DFT results

formula  space group  method  remark  result  expt.
V2CAs  P63/mmc  revPBE  -  P-wave velocity 7.24 km/s; shear-wave speed 4.13 km/s; characteristic Debye temperature Θ 591 K  Debye temperature 444 K (211 MAX phase, calorimetric)
marcasite CrSb2  -  SCAN  -  P-wave velocity 4.31 km/s; shear-wave speed 2.53 km/s; characteristic Debye temperature Θ 292 K  Debye temperature 290 K (marcasite/loellingite type, 90 K, calorimetric, maximum of the temperature-dependent Debye temperature)
Y2Fe14B  P42/mnm  RPBE  -  P-wave velocity 5.73 km/s; shear-wave speed 3.19 km/s; characteristic Debye temperature Θ 441 K  Debye temperature 429 K (298 K)
EuAuSb  P63/mmc  DFT (LDA)  -  P-wave velocity 3.17 km/s; shear-wave speed 1.69 km/s; characteristic Debye temperature Θ 192 K  -
HfRh  Pm-3m  revPBE+D3  -  P-wave velocity 4.04 km/s; shear-wave speed 1.35 km/s; characteristic Debye temperature Θ 159 K  HfRh (phase not stated): Debye temperature 270 K (calorimetric, annealed 3 h at 1600 C)
marcasite-type RuSb2  Pnnm  DFT (r2SCAN)  -  P-wave velocity 5.26 km/s; shear-wave speed 3.16 km/s  -
spinel LiTi2O4  -  revPBE  -  P-wave velocity 7.71 km/s; shear-wave speed 4.31 km/s; characteristic Debye temperature Θ 639 K  Debye temperature 657 K (normal spinel, ceramic, calorimetric, specific heat)
berthierite (FeSb2S4)  -  r²SCAN+D3  D3 may have made this false  P-wave velocity 3.98 km/s; shear-wave speed 2.32 km/s; characteristic Debye temperature Θ 271 K  Debye temperature 247 K (orthorhombic berthierite, ceramic, calorimetric, heat capacity below 6 K)
CaBi2  Cmcm  BEEF-vdW  -  P-wave velocity 2.65 km/s; shear-wave speed 1.42 km/s; characteristic Debye temperature Θ 146 K  Debye temperature 157 K (orthorhombic ZrSi2 type, single crystal, calorimetric, low-temperature specific heat in 500 Oe)
gupeiite (Fe3Si)  -  DFT (r2SCAN)  -  P-wave velocity 5.76 km/s; shear-wave speed 2.62 km/s; characteristic Debye temperature Θ 345 K  Debye temperature 435 K
alpha-CaF2  -  revPBE+D3  -  P-wave velocity 6.36 km/s; shear-wave speed 3.48 km/s; characteristic Debye temperature Θ 475 K  longitudinal speed of sound 6.674 km/s (fluorite, 295.5 K, Hill average of single-crystal constants, pulse ultrasonic), transverse speed of sound 3.62 km/s (fluorite), Debye temperature 470 K (fluorite)
YbB6  Pm-3m  BLYP  -  P-wave velocity 6.83 km/s; shear-wave speed 3.88 km/s; characteristic Debye temperature Θ 546 K  Debye temperature 265 K (298 K, from elastic constants, derived from measured elastic constants)
Ca3Al2Si3O12  Ia-3d  DFT (PBEsol)  -  P-wave velocity 9.09 km/s; shear-wave speed 5.30 km/s; characteristic Debye temperature Θ 803 K  longitudinal speed of sound 9.29 km/s (grossular garnet, 300 K, isotropic average from elastic moduli), transverse speed of sound 5.5 km/s (from the shear modulus), Debye temperature 824 K (grossular garnet, 300 K)
L12 Cu3Au  -  BEEF-vdW  -  P-wave velocity 3.90 km/s; shear-wave speed 1.85 km/s; characteristic Debye temperature Θ 254 K  Debye temperature 285 K (calorimetric, ordered)
L12 Ni3Al  -  optB86b-vdW  -  P-wave velocity 6.43 km/s; shear-wave speed 3.46 km/s; characteristic Debye temperature Θ 506 K  Debye temperature 391 K (calorimetric, specific heat)
KF  Fm-3m  revPBE+D3  -  P-wave velocity 4.53 km/s; shear-wave speed 2.60 km/s; characteristic Debye temperature Θ 313 K  longitudinal speed of sound 4.651 km/s (rock salt, 298 K, Hill average of single-crystal constants, ultrasonic pulse), transverse speed of sound 2.587 km/s (298 K), Debye temperature 336 K (calorimetric, low-temperature limit)